Simulation summary

With DFT (PBEsol), we obtain for CuGaO8W2 (P2) ((001) biaxial strain, ε = +1.5%) a lattice parameter a of 4.667 angstrom, a lattice constant b of 5.719 angstrom, a c lattice constant of 4.864 angstrom, a volumetric mass density of 8.045 g/cm^3, an average nearest-neighbour interatomic distance of 1.884 angstrom and a shortest W–X distance (X in the first shell) of 1.815 angstrom.
With DFT-LDA, we obtain for GeSi (P63/mmc) (remark: doubtful) a density of states N(E) averaged over approximately EF ± 0.2 eV of 0.343 states/eV per atom.
With DFT (PBEsol), we obtain for iridarsenite (IrAs2) (P21/c) a directional harmonic mean hole mass ⟨1/mh*⟩⁻¹ of 0.484 m_0.
Calculations on Br3ClK4 (Im-3m) with DFT (PBEsol) (remark: without LO-TO splitting) yield a highest optical phonon frequency at Γ of 125 1/cm.
With rev-vdW-DF2, we obtain for B2NSb (P-6m2) (remark: doubtful) a c lattice constant of 6.398 angstrom.
Calculations on Ge2Si2TiV (F222) with r2SCAN meta-GGA yield a formation energy of -0.3 eV/atom.
With DFT (PBEsol), we obtain for CaHfIrO6Sr (I-4) (+2.25% uniaxial deformation along [100], cell otherwise fixed) a density of states N(E) averaged over approximately EF ± 0.2 eV of 0.457 states/eV per atom, a spin polarization around the Fermi energy of -45.13 %, a maximum site-projected spin moment of 0.504 μB, an E(ε) − E(0) of 4.517 meV atom⁻¹ and an axial stress under uniaxial loading (tensile positive) of 5.444 GPa.
Calculations on rhombohedral Sb (R-3m) (-1% biaxial strain in the (0001) plane) with DFT (PBE) yield an E(ε) − E(0) of 1.703 meV atom⁻¹ and a ⟨σ∥⟩ (tension positive) of -0.827 GPa.
Calculations on GeNiPtSi (P4mm) ((010) biaxial strain, ε = +4.5%) with WC yield a density of states N(E) averaged over approximately EF ± 0.2 eV of 0.312 states/eV per atom.
With DFT (PBEsol), we obtain for AgAlAu2Li4 (R-3m) a theoretical band gap Eg of 0.0 eV.
With DFT-LDA, we obtain for GaIn5N6 (Cm) a shortest N–X distance (X in the first shell) of 1.954 angstrom and a maximum first-shell bond length around nitrogen of 2.165 angstrom.
As measured, unstrained SiC (8-layer polytype, P63mc) has a volume of 10.34 Å³/atom (diffraction). Calculations on 8H-silicon carbide (P63mc) ((0001) biaxial strain, ε = +1.5%) with DFT (PBE) yield an atomic volume of 11 Å³/atom.
With HSE06@PBE, we obtain for a two-dimensional structure of Sb2SeTe2 (+3% uniaxial strain along the shortest lattice vector, other dimensions fixed) a theoretical Eg (direct) of 1.163 eV.
With vdW-DF-C09, we obtain for Hg2MnPb2 (Fmmm) a formation energy of 0.3 eV/atom.
When unstrained CaF2 (fluorite, Fm-3m) is measured, the static permittivity is 6.8. Calculations on fluorite calcium fluoride (+2.4% biaxial (001) strain at constant perpendicular cell length) with DFT (PBEsol) yield a static dielectric constant of 9.
With DFT (PBEsol), we obtain for InSbSeTe2 (Imm2) (+2.4% biaxial (001) strain at constant perpendicular cell length) (remark: doubtful) an E(ε) − E(0) of 11.51 meV atom⁻¹.